Calculated properties

With r2SCAN, we obtain for TaRhP (Pnma) a D_calc of 12.39 g/cc, a decomposition energy (negative if stable) of 32 meV per atom, an atomisation energy per atom of 6.45 eV atom⁻¹ and a N(E_F) of 0.56 per eV per atom. Calculations on SrLaMgRuO₆ (Pc, #7) with r2SCAN yield a calculated E_g of 1.47 eV. With r2SCAN, we obtain for NaLiF₂ (Pna2₁, #33) a D_calc of 2.71 g/cc and an atomisation energy per atom of 4.12 eV atom⁻¹. Calculations on MnTiSe4 (P2/m) with r²SCAN+rVV10 yield a D_calc of 5.36 g/cc, a decomposition energy (negative if stable) of 27 meV per atom, an atomisation energy per atom of 4.16 eV atom⁻¹ and a N(E_F) of 0.31 per eV per atom. With r2SCAN, we obtain for Mn₆PdAu₂ (Immm, #71) a net spin moment of 0.00 μB per atom. Calculations on antifluorite Li₂O with PBE yield a D_calc of 2.00 g/cc, a decomposition energy (negative if stable) of -901 meV per atom and an atomisation energy per atom of 3.95 eV atom⁻¹. In experiments on Li2O (Fm-3m), the density is 2013 kg/m³ (298 K) and the cohesive energy is 279.5 kcal/mol (antifluorite). With PBE, we obtain for BeF2 (Amm2) a net spin moment of 0.00 μB per atom. With PBE, we obtain for Ta2IrB3 (Cmcm) a D_calc of 14.88 g/cc, a decomposition energy (negative if stable) of 44 meV per atom, an atomisation energy per atom of 7.70 eV atom⁻¹ and a N(E_F) of 0.42 per eV per atom. Calculations on Sm₂MoSiO₈ (I4̄m2, #119) with r2SCAN yield an average volume per atom of 14.0 Å³ per atom. Calculations on YBi₂O₄Br (P4/mmm, #123) with PBE yield a formation energy of -1.98 eV atom⁻¹. With r²SCAN+U, we obtain for hulsite (Fe₃O₂(BO₃)) an average volume per atom of 10.0 Å³ per atom. Experiment gives Fe3O2(BO3) (P2/m) a volume of 9.95 Å³/atom (diffraction). Calculations on GdPd₆Pt (Fm3̄m, #225) with r2SCAN (remark: the magnetic order is undecided) yield a largest atomic magnetic moment of 6.99 Bohr magnetons, a magnetisation μ_0M of 0.62 T, an unsigned degree of spin polarisation at E_F of 9 % and an energy change from FM to the most stable non-FM ordering of 1 meV per magnetic atom. Calculations on WO2 (P21) with PBEsol, quasi-harmonic to first order yield an average linear thermal expansion coefficient at 300 K (PBEsol) of 3.4 ppm/°C, an average linear thermal expansion coefficient from 300 to 1000 K calculated with PBEsol of 4.4 ppm/°C and an average Grüneisen parameter at 300 K (PBEsol) of 0.87. In experiments on WO2 (P21/c), the linear thermal expansion coefficient is 2.6 10⁻⁶/K (293 K). Calculations on CuMgI₃ (C222, #21) with r²SCAN+rVV10 yield a D_calc of 4.58 g/cc, a decomposition energy (negative if stable) of 63 meV per atom and an atomisation energy per atom of 2.81 eV atom⁻¹. With r²SCAN+D4, we obtain for PCl5 (P63/mmc) a calculated E_g of 2.34 eV. Calculations on SbAs₂Te₃I₃ (C2/m, #12) with HSE06 yield a calculated E_g of 1.09 eV. With r2SCAN, we obtain for RbLaF4 (Pnma) a formation energy of -4.01 eV atom⁻¹. Calculations on Ba₂NbSbO₆ (R3, #146) with r2SCAN yield a formation energy of -2.68 eV atom⁻¹. With r²SCAN+rVV10, we obtain for Cs2Ag2CrS4 (Ibam) an average volume per atom of 25.8 Å³ per atom. Calculations on CsSr₂TcO₆ (R3, #146) with r2SCAN yield an average volume per atom of 15.8 Å³ per atom. Calculations on CoMnSe₂ (I4̄2d, #122) with PBEsol yield a D_calc of 5.55 g/cc and a N(E_F) of 0.47 per eV per atom. With r²SCAN+rVV10, we obtain for MnPtO₃ (Pnma, #62) a D_calc of 9.35 g/cc, a decomposition energy (negative if stable) of 277 meV per atom and an atomisation energy per atom of 4.80 eV atom⁻¹. Calculations on RbRuI₃ (P6₃/mmc, #194) with r2SCAN yield an average volume per atom of 36.8 Å³ per atom. With r2SCAN, we obtain for PmPt₆Bi (Fm3̄m, #225) a D_calc of 17.77 g/cc, a decomposition energy (negative if stable) of 211 meV per atom and a N(E_F) of 0.41 per eV per atom. With r2SCAN, we obtain for PtRhO₄ (Cmmm, #65) a D_calc of 9.42 g/cc, a decomposition energy (negative if stable) of 14 meV per atom, an atomisation energy per atom of 4.52 eV atom⁻¹ and a N(E_F) of 0.39 per eV per atom. With r2SCAN, we obtain for Ti₂Nb₂C₃S (P6₃/mmc, #194) a calculated E_g of 0.00 eV. With r2SCAN, we obtain for KBa2IO6 (P21/c) a calculated E_g of 3.68 eV. With r2SCAN, we obtain for CdSeSO₇ (P1̄, #2) a calculated E_g (direct) of 3.93 eV. With PBE, we obtain for HoCo₂Ge₂ (I4/mmm, #139) a D_calc of 9.03 g/cc, a decomposition energy (negative if stable) of -74 meV per atom and a N(E_F) of 0.60 per eV per atom. With r2SCAN, we obtain for Ag₃Sb (I4̄3m, #217) a formation energy of 0.09 eV atom⁻¹. As measured, Ag3Sb (Pmm2) has a formation enthalpy of -0.5199 kJ/mol (powder, EMF). Calculations on SrCd2P2 (P-3m1) with HSE06 yield a calculated E_g (direct) of 1.49 eV. Experiment gives SrCd2P2 (P-3m1) a band gap of 1.29 eV (a direct gap, at 298 K, by photoluminescence, on a powder). With PBE, we obtain for V2MoB6 (R-3m) a formation energy of -0.64 eV atom⁻¹.